At the r2SCAN+D3(BJ) level, NbMoSe₄ (space group #160) (superlattice with 2/2 periodicity) shows a mass density of 6.625 g/cm³, an average distance from each atom to its closest neighbor of 2.561 Å, an a-axis length of 3.382 Å, a c of 76.62 Å, a mean separation ⟨d⟩ between molybdenum and its 6 closest neighbors of 2.543 Å and a mean separation ⟨d⟩ between niobium and its 6 closest neighbors of 2.580 Å. At the MACE-MPA-0 (machine-learned potential) level, Pd2Pb2SeS (space group Pc) (2 + 2 superlattice) (remark: doubtful: it relaxed to a cell whose proportions differ from the given one's by over 8%) shows a bulk modulus B of 60 GPa. According to GGA-PBEsol, MnFeCoGa (space group #25) (superlattice with 2/2 periodicity) (remark: doubtful) has a ΔEf of -0.14 eV atom⁻¹. According to HSE, BaRh₃Pb₂ (space group #191) has a volume of 22.1 Å3/atom. At the HSE level, TiCr₂ (space group #227) shows a volume of 13.0 Å3/atom. In experiments on TiCr2 (P63/mmc), the volume is 14.05 Å³/atom (diffraction). At the GGA-PBEsol level, CoPdPt₆Si₂Ge₂ (space group #6) (superlattice with 1/1 periodicity) shows a near-Fermi-level density of states (DOS, window half-width ≈ 0.4 eV) of 0.333 states/eV per atom. At the PET-MAD-S 1.6 (machine-learned potential) level, AgCu₃Au₃In (space group #187) (superlattice with 1/1 periodicity) shows a Voigt–Reuss–Hill shear modulus of 17.46 GPa, an E_Hill of 49.78 GPa, an elastic constant C11 of 125.2 GPa, an elastic constant C12 of 109.9 GPa, an elastic constant C13 of 93.54 GPa and an elastic constant C33 of 163.4 GPa. According to GGA-PBEsol, Cd2In2BiSbSe2 (space group Pm) (1 + 1 superlattice) has a computed electronic band gap of 0.00 eV.